{"compound": "AuBaScTe₃", "space_group": "Cmcm, #63", "method": "r²SCAN0", "computed band gap [eV]": 1.8}
{"compound": "RhGe4", "space_group": "P3121", "system": "(10-10) surface, 3.6 Å film", "method": "HISS", "computed band gap [eV]": 0.0, "observed": "bulk RhGe4 (hexagonal, P3121): band gap 0 eV (a metal, no gap)"}
{"compound": "Ag₈In₂Mg(100)", "space_group": "C2/m, #12", "system": "slab thickness = 21.5 Å", "method": "r²SCAN", "computed band gap [eV]": 0.0}
{"compound": "ruthenium monoboride (RuB)", "space_group": "Immm, #71", "system": "(100) surface, slab thickness = 8.7 Å", "method": "GAM", "computed band gap [eV]": 0.0}
{"compound": "GaNiPdSc(110)", "space_group": "F4̄3m, #216", "system": "slab thickness = 10.9 Å", "method": "HSE", "computed band gap [eV]": 0.0}
{"compound": "BaMnRhP2", "space_group": "I-4m2", "system": "(100) surface, 5.9 Å film", "method": "HSE", "computed band gap [eV]": 0.0}
{"compound": "aluminum arsenide (AlAs)", "system": "(110) surface, slab thickness = 10.0 Å", "method": "r²SCAN", "computed band gap [eV]": 1.2, "observed": "bulk AlAs (F-43m): band gap 2.17 eV (300 K, indirect)"}
{"compound": "Ag₂InY", "system": "(110)-oriented slab, thickness of about 10 Å, with substitution of the outermost Ag by Cd", "method": "r²SCAN", "computed band gap [eV]": 0.0}
{"compound": "F₆FeY(001)", "space_group": "Fm3̄m, #225", "system": "slab thickness = 8.2 Å", "method": "HISS", "computed band gap [eV]": 6.1}
{"compound": "AsAu₂PSr₂(112̄0)", "space_group": "P6̄m2, #187", "system": "slab thickness = 4.4 Å", "method": "sX-LDA", "computed band gap [eV]": 1.0}
{"compound": "Ca₂CdSb₂(010)", "space_group": "Pnma, #62", "system": "slab thickness = 9.2 Å", "method": "HSE", "computed band gap [eV]": 1.1}
{"compound": "W2SnS5Te", "space_group": "Cm", "system": "sheet, 2 layers", "method": "rVV10", "computed band gap [eV]": 0.2}
{"compound": "BaMgS2", "space_group": "Pnma", "system": "(001) surface, 13.8 Å film", "method": "HSE", "remark": "doubtful: the cell's symmetry or starting geometry may have kept it from a lower structure", "computed band gap [eV]": 3.2}
{"compound": "AsSn₃Te₂", "system": "(110)-oriented slab, roughly 12 angstroms thick, using the ordered phase's crystallographic axes, outermost tin atoms replaced by hafnium", "method": "GGA-PBEsol", "computed band gap [eV]": 0.0}
{"compound": "MgPd6Ga8", "system": "(10-11) film, about 12 Å thick (on the ordered crystal's own axes), with Al for the outermost Ga", "method": "GGA-PBEsol", "computed band gap [eV]": 0.0}
{"compound": "Pd4CuAl3", "space_group": "P4/mmm", "method": "SCAN+rVV10", "computed band gap [eV]": 0.0}
{"compound": "Ge₂S₅Se₅Sn₃", "space_group": "Cm, #8", "system": "two-dimensional (2D) nanosheet, layer number N = 1", "method": "HSE06+D3(BJ)", "computed band gap [eV]": 1.2}
{"compound": "Al₂Os", "space_group": "I4/mmm, #139", "method": "HSE", "computed band gap [eV]": 1.0}
{"compound": "In₂NiSc₂Sn₄(100)", "space_group": "Cmmm, #65", "system": "slab thickness = 8.5 Å", "method": "GGA-PBEsol", "computed band gap [eV]": 0.0}
{"compound": "InMo₃S₃(0001)", "space_group": "P6₃/m, #176", "system": "slab thickness = 6.6 Å", "method": "r²SCAN", "computed band gap [eV]": 0.0}
{"compound": "ordered InSe₀.₇₅S₀.₂₅", "space_group": "P1, #1", "method": "DD-RSH-CAM", "computed band gap [eV]": 1.8}
{"compound": "Al₂LuNi(001)", "space_group": "Cmcm, #63", "system": "slab thickness = 6.8 Å", "method": "r²SCAN+rVV10", "computed band gap [eV]": 0.0}
{"compound": "BaN3Cl", "space_group": "P21/m", "system": "(010) surface, 8.9 Å film", "method": "HISS", "computed band gap [eV]": 5.9}
{"compound": "C₂UW(001)", "space_group": "Pnma, #62", "system": "slab thickness = 16.5 Å", "method": "GGA-PBEsol", "computed band gap [eV]": 0.0}
{"compound": "Ca₆FO₅(010)", "space_group": "C2/m, #12", "system": "slab thickness = 15.2 Å", "method": "HISS", "computed band gap [eV]": 0.0}
{"compound": "fcc zirconium(110)", "system": "slab thickness = 14.2 Å", "method": "HISS", "computed band gap [eV]": 0.0, "observed": "bulk Zr (P63/mmc): band gap 0 eV (a metal, no gap)"}
{"compound": "AuCaGa₂Pd", "system": "(100)-oriented slab, roughly 8 angstroms thick, using the ordered phase's crystallographic axes, outermost gold atoms replaced by cadmium", "method": "HSEsol", "computed band gap [eV]": 0.0}
{"compound": "Au6Ag5In", "space_group": "Immm", "system": "(001) surface, 6.1 Å film", "method": "HSE", "computed band gap [eV]": 0.0}
{"compound": "CrHf₂In(110)", "space_group": "P4/mmm, #123", "system": "slab thickness = 9.2 Å", "method": "HSE", "computed band gap [eV]": 0.0}
{"compound": "Ta4WMo5", "space_group": "P4/mmm", "system": "(110) surface, 6.8 Å film", "method": "r²SCAN+SOC", "computed band gap [eV]": 0.0}
{"compound": "BaIr₂Sn₂(100)", "space_group": "P4/nmm, #129", "system": "slab thickness = 9.1 Å", "method": "optB88-vdW", "computed band gap [eV]": 0.0}
{"compound": "ordered Mg₀.₈Zn₀.₂Ag", "system": "(110)-oriented slab, thickness of about 9 Å, with substitution of the outermost Mg by Cd", "method": "HSE", "computed band gap [eV]": 0.0}